Task: estimate the PBEsol result for monoclinic GaAlB2N4 (Cm, No. 8) (+3% axial strain in the [001] direction) (remark: without LO-TO splitting).
Answer: maximum zone-center phonon frequency (no LO-TO splitting) 979 cm-1

Q: What does PBEsol give for 2H-silicon carbide (-1% axial strain in the [0001] direction) (remark: without LO-TO splitting)?
A: The maximum zone-center phonon frequency (no LO-TO splitting) is 841 cm-1.
In the lab, unstrained SiC (3-layer polytype, F-43m) shows a highest zone-centre phonon of 795 cm⁻¹ (Raman).

Task: estimate the PET-MAD-S 1.6 (machine-learned potential) result for YAlO3 (R-3c) (remark: without LO-TO splitting).
Answer: maximum zone-center phonon frequency (no LO-TO splitting) 774 cm-1

Q: What does PBE give for a 2D sheet of tungsten diselenide (remark: without LO-TO splitting)?
A: The maximum zone-center phonon frequency (no LO-TO splitting) is 292 cm-1.

Q: What does PBEsol give for α-silicon nitride (P31c, No. 159) (remark: without LO-TO splitting)?
A: The maximum zone-center phonon frequency (no LO-TO splitting) is 1013 cm-1.
Measurements on it find a highest zone-centre phonon of 1034 cm⁻¹ (powder, Raman spectroscopy at room temperature).

Q: What does r²SCAN give for a 2D sheet of magnesium alanate (remark: without LO-TO splitting)?
A: The maximum zone-center phonon frequency (no LO-TO splitting) is 2083 cm-1.

Task: estimate the PBEsol result for tetragonal InAlSb2 (P-4m2, No. 115) (at 8 GPa) (remark: without LO-TO splitting).
Answer: maximum zone-center phonon frequency (no LO-TO splitting) 353 cm-1

Q: What does MACE-MPA-0 (machine-learned potential) give for MgHgTe2 (P4/mmm) (remark: without LO-TO splitting)?
A: The maximum zone-center phonon frequency (no LO-TO splitting) is 101 cm-1.